Calculated properties

ordered Sn0.625Ge0.375O (P4mm), -2.4% biaxial strain in the (001) plane | rev-vdW-DF2 | out-of-plane strain ε_⊥ for the (001) orientation: 1.776 %
C16H22O8 (P-1) | r2SCAN+D3(BJ) (remark: doubtful: two programs disagree under rVV10) | unit-cell parameter a: 6.531 Å [observed: a = 7.752, b = 9.354, c = 6.814 Å (293 K, X-ray diffraction, on the paper's own axes)]
CsCl-type CoSi (Pm-3m) | PBEsol+DMFT | largest persistent d-electron local moment in the paramagnet: 0.260 μ_B | maximum instantaneous local moment of a d shell: 1.313 μ_B | ratio of the quasiparticle effective mass to the band mass: 1.443
TaMoPt8 (Cmmm) | HSE06 (remark: doubtful: the average over energy may be far from the value at the Fermi level itself, and can even change the other way) | N(E) within ~0.2 eV of E_F: 0.654 states/eV per atom